Simulation summary

Within DFT (PBE), CoNi$_3$O$_4$ (Cmmm, no. 65) (uniaxially strained by +3% along [001]) is found to have a lattice constant a of 5.966 Å, a lattice constant b of 8.317 Å, a lattice constant c of 3.086 Å, a density of 6.486 g/cm³, a mean distance to the nearest neighbour of 2.077 Å and a shortest distance from Co to its first shell of neighbours of 2.068 Å. Within PBE+D3(BJ), ordered AlSe$_{0.5}$S$_{0.5}$ (P$\bar{6}$m2, no. 187) (-1.5% biaxial strain parallel to (0001)) is found to have a lattice constant a of 3.583 Å, a lattice constant c of 16.14 Å, a density of 3.053 g/cm³, a mean distance to the nearest neighbour of 2.367 Å, a shortest distance from Al to its first shell of neighbours of 2.321 Å and a longest distance from Al to its first shell of neighbours of 2.573 Å. Within DFT (PBE), HfWSiPd (Pmmm, no. 47) is found to have a lattice constant a of 3.488 Å, a lattice constant b of 4.226 Å, a lattice constant c of 4.381 Å, a density of 12.78 g/cm³, a mean distance to the nearest neighbour of 2.740 Å and a shortest distance from W to its first shell of neighbours of 2.740 Å. In$_2$GaAlAs$_4$ (Pm, no. 6) (-3% biaxial strain parallel to (100)) was studied in DFT (PBE), where its lattice constant a equals 7.037 Å, its lattice constant b equals 4.082 Å, its lattice constant c equals 7.055 Å, its density equals 5.130 g/cm³, its mean distance to the nearest neighbour equals 2.509 Å and its shortest distance from Al to its first shell of neighbours equals 2.472 Å. Within DFT (PBE), HfVN2 (Pmmm) (-0.75% biaxial strain in the (001) plane) is found to have a lattice constant a of 3.076 Å, a lattice constant b of 3.111 Å, a lattice constant c of 4.390 Å, a density of 10.18 g/cm³, a mean distance to the nearest neighbour of 2.188 Å and a shortest distance from N to its first shell of neighbours of 2.188 Å. Within DFT (PBE), Mn2Fe2PdNi3 (Pmmm) (+1.5% uniaxial strain along [010]) is found to have a lattice constant a of 3.527 Å, a lattice constant b of 3.832 Å, a lattice constant c of 7.416 Å, a density of 8.350 g/cm³, a mean distance to the nearest neighbour of 2.530 Å and a shortest distance from Ni to its first shell of neighbours of 2.492 Å. Within PBE+U, LiEuP (Pnma, no. 62) is found to have a lattice constant a of 7.360 Å, a lattice constant b of 4.351 Å and a lattice constant c of 7.917 Å. Fe$_2$Co$_3$PtNi$_2$ (Pmmm, no. 47) (-1% biaxial strain parallel to (001)) was studied in DFT (PBEsol), where its lattice constant a equals 3.548 Å, its lattice constant b equals 3.562 Å, its lattice constant c equals 7.079 Å, its density equals 11.15 g/cm³, its mean distance to the nearest neighbour equals 2.465 Å and its shortest distance from Ni to its first shell of neighbours equals 2.464 Å. A-type lutetium sesquioxide (P$\bar{3}$m1, no. 164) was studied in DFT (PBEsol), where its lattice constant a equals 3.563 Å, its lattice constant c equals 5.718 Å, its density equals 10.51 g/cm³, its mean distance to the nearest neighbour equals 2.215 Å, its shortest distance from Lu to its first shell of neighbours equals 2.144 Å and its longest distance from Lu to its first shell of neighbours equals 2.501 Å. When Lu2O3 (cubic, Ia-3) is measured, the density is 9.41 g/cm³ (298 K). Within PBE+D3(BJ), HfTi4Se10 (P-3m1) (-0.75% uniaxial strain along [1-100]) is found to have a lattice constant a of 3.515 Å, a lattice constant c of 29.45 Å, a density of 6.082 g/cm³, a mean distance to the nearest neighbour of 2.562 Å, a shortest distance from Se to its first shell of neighbours of 2.544 Å and a longest distance from Se to its first shell of neighbours of 2.633 Å. Within DFT (PBE), Fe$_2$O$_3$ (diiron trioxide) (R$\bar{3}$c, no. 167) is found to have a lattice constant a of 4.784 Å, a lattice constant c of 13.32 Å, a density of 6.024 g/cm³, a mean distance to the nearest neighbour of 1.898 Å, a shortest distance from Fe to its first shell of neighbours of 1.898 Å and a longest distance from Fe to its first shell of neighbours of 1.967 Å. Experiment gives it a = 5.03, c = 13.75 Å (hematite, XRD database card) and a density of 5.2 g/cm³ (haematite). tetragonal CsO2 (I4/mmm) (at 4 GPa) was studied in r2SCAN meta-GGA, where its lattice constant a equals 4.178 Å, its lattice constant c equals 6.997 Å, its density equals 4.484 g/cm³, its mean distance to the nearest neighbour equals 1.834 Å and its change in volume equals -11.82 %. In experiments on CsO2 (C11, I4/mmm) at ambient pressure, a = 6.28 Å (face-centred tetragonal cell). In experiments on CsO2 (C11a, I4/mmm) at ambient pressure, the density is 3.77 g/cm³. Within r2SCAN meta-GGA, HfTi$_3$Si$_2$Ge$_2$ (Pm, no. 6) (-0.75% biaxial strain parallel to (001)) is found to have a lattice constant a of 5.068 Å, a lattice constant b of 3.687 Å, a lattice constant c of 6.761 Å, a density of 6.880 g/cm³, a mean distance to the nearest neighbour of 2.534 Å and a shortest distance from Ge to its first shell of neighbours of 2.559 Å. Ti$_2$CdSi (Pmmm, no. 47) was studied in DFT (PBEsol), where its lattice constant a equals 2.859 Å, its lattice constant b equals 3.817 Å, its lattice constant c equals 5.854 Å, its density equals 6.141 g/cm³ and its mean distance to the nearest neighbour equals 2.719 Å. Within r2SCAN meta-GGA, TaN (P63/mmc) (-1.5% biaxial strain in the (11-20) plane) is found to have a lattice constant a of 2.926 Å, a lattice constant c of 5.560 Å, a density of 15.51 g/cm³, a mean distance to the nearest neighbour of 2.184 Å, a shortest distance from N to its first shell of neighbours of 2.184 Å and a longest distance from N to its first shell of neighbours of 2.202 Å. Experimentally, unstrained TaN (P63/mmc) has a = 3.048, c = 4.918 Å (diffraction). Experimentally, unstrained TaN (ε, hexagonal, P-62m) has a density of 13800 kg/m³. Within DFT-LDA, Ba2ZrTiO6 (P4/mmm) is found to have a lattice constant a of 4.064 Å, a lattice constant c of 8.059 Å, a density of 6.359 g/cm³, a mean distance to the nearest neighbour of 2.152 Å, a shortest distance from Zr to its first shell of neighbours of 2.032 Å and a longest distance from Zr to its first shell of neighbours of 2.110 Å.